First-principles data

At the r2SCAN level, the (010) surface of Ba3Au4Cu2 [C2/m] (6.9 Å film) shows an electron work function of 2.9 eV.
According to TASK, a neutral vacancy on the Pt sublattice (next to 1 S and 5 Se) in TaPt2S2Se4 [Cm] (27-atom supercell) has an average DOS within approximately ±0.4 eV of the Fermi level of 0.241 states/eV per atom.
At the LAK level, a neutral As-on-Sb antisite defect in ordered In0.75Ga0.25As0.75Sb0.25 [Pmm2] (relative to the pure elements, supercell of 32 atoms) (remark: doubtful: it includes the strain energy of another functional's geometry) shows a formation enthalpy of -0.7 eV.
At the PBEsol level, AgCuF6(11-20) [R-3] (slab thickness = 10.5 Å) shows a mean nearest-neighbour distance of 1.855 Å, a film thickness measured between the outermost atomic centers of 10.51 Å and a closest atom–atom distance of 1.727 Å.
At the r2SCAN level, a (11-20) film of In2AuCoSb2 (about 9 Å thick (on the ordered crystal's own axes)) shows an electron work function of 4.6 eV.
According to r2SCAN, substitutional H on the O site in CrGaB2O6 [R-3] (1/24 substitution) has a unit-cell parameter a of 4.597 Å, a c-axis length of 14.35 Å, a mean distance between the dopant and the closest atom of 1.243 Å and a relative variation of the volume per atom of 1.250 %.
According to r2SCAN, MgCdZn4S6 [R3m] has a unit-cell parameter a of 3.890 Å and a c-axis length of 57.66 Å.
At the PET-MAD-S 1.6 (machine-learned potential) level, Nb2W3Mo4(10-10) [P-3m1] (slab thickness = 7.7 Å) shows a surface energy γ of 3.3 J m-2.
According to N12, Ru7Co [P-6m2] has a total magnetic moment per atom of 0.1 μB per atom.
According to HSE12s, Co8FeRu5Ni2 [I-42m] has a calculated band gap of 0.0 eV.
According to BEEF-vdW, the (100) surface of VCoGe [Pnma] (8.9 Å film) has an electron work function of 4.1 eV.
At the r2SCAN level, a neutral vacancy on the Ge sublattice (6-fold site) in IrPtGe2 [P21/m] (32-atom supercell) shows an average DOS within approximately ±0.4 eV of the Fermi level of 0.310 states/eV per atom.
According to SOGGA11, Ca4Bi3SbO14 [C2/m] has a heat of formation of -1.5 eV atom⁻¹.
At the DSH level, Ga substituting for Ge in thortveitite-type Sc2Ge2O7 [C2/m] (1 in 6) shows a calculated width of the largest electronic gap close to EF of 4.510 eV, a calculated energy gap between occupied and unoccupied states of 1.903 eV, a net spin magnetic moment per cell of 1 Bohr magnetons and a maximum atom-resolved spin moment of 0.770 Bohr magnetons.
According to LDA, ordered Hf0.5Zr0.5Fe2 [F-43m] has an average DOS within approximately ±0.4 eV of the Fermi level of 1.131 states/eV per atom, a spin polarisation of the electronic states near the Fermi level of -17.71 % and a maximum atom-resolved spin moment of 1.516 Bohr magnetons.
According to LDA, In3Cu2Co2Sb3(11-20) [P3m1] (slab thickness = 8.3 Å) (remark: doubtful: it includes the strain energy of another functional's geometry) has a surface energy γ of 1.0 J m-2.
According to PBEsol, a neutral Nb vacancy in FeNbF6 [Fm-3m] (32-atom cell) has an average DOS within approximately ±0.4 eV of the Fermi level of 0.334 states/eV per atom, a spin polarisation of the electronic states near the Fermi level of -52.94 % and a net spin magnetic moment per cell of 16.99 Bohr magnetons.
According to HSE06, Hf2FeIr2CuGa2 [P-4m2] has a heat of formation of -0.6 eV atom⁻¹.
According to HSE06, Ag3PTe4(110) [Pmn21] (slab thickness = 11.3 Å) has an ionization energy of 5.4 eV.
At the PBEsol level, AmP (americium phosphide) [Fm-3m] shows a total magnetic moment per atom of 3.0 μB per atom.
At the PBEsol level, the (001) surface of CrPd5Au6 [Immm] (11.9 Å film) (remark: not the ground state) shows an electron work function of 5.3 eV.
At the HSE06 level, substitutional vanadium on the Cd site (site 4 of 4) in ordered Cd0.8Hg0.2Se0.2Te0.8 [Cm] (1/12 substitution) (remark: doubtful: it includes the strain energy of another functional's geometry) shows a substitution energy E_sub of 0.0 eV.
According to HSE06, TiBi2(101) [I4/mcm] (slab thickness = 8.9 Å) has an average DOS within approximately ±0.2 eV of the Fermi level of 0.506 states/eV per atom.
At the TM level, O substituting for B (site 1 of 5) in MgB7 [C2/m] (1 in 56) (remark: doubtful: it includes the strain energy of another functional's geometry) shows a substitution energy E_sub of 1.5 eV.
According to HSE06, substitutional B on the O site (3-fold site) in CaPt2AuO6 [C2/m] (1/18 substitution) has an average DOS within approximately ±0.4 eV of the Fermi level of 0.133 states/eV per atom.
At the r²SCAN+rVV10 level, Ta2WC3 [I4/mmm] shows an average DOS within approximately ±0.2 eV of the Fermi level of 0.362 states/eV per atom.
At the r2SCAN level, the (100) surface of TaRhNiCu [I-4m2] (7.6 Å film) shows an electron work function of 4.6 eV.
According to PBEsol, Rb2PBr5(100) [I4mm] (slab thickness = 19.3 Å) has an electron affinity χ of 3.6 eV.
According to LDA, Ni2Mo3O8 [P63mc] has a maximum atom-resolved spin moment of 1.481 Bohr magnetons. Experimentally, it has an ordered moment of 1.1 μB (hexagonal, polar honeycomb M2Mo3O8 type, single crystal, for Ni, 2 K, single-crystal neutron diffraction).
At the r²SCAN+SOC level, substitutional Mg on the Zn site (site 2 of 2) in Pd12Zn3Bi [P4/mmm] (1/6 substitution) (remark: doubtful: it includes the strain energy of another functional's geometry) shows a substitution energy E_sub of -0.6 eV.
At the HISS+SOC level, MgYNiCu(110) [F-43m] (slab thickness = 11.4 Å) shows a calculated band gap of 0.0 eV.
According to rVV10, a neutral vacancy on the O sublattice (site 4 of 4) in CaSb2O4 [C2/m] (relative to the pure elements, supercell of 28 atoms) has a formation enthalpy of 3.9 eV.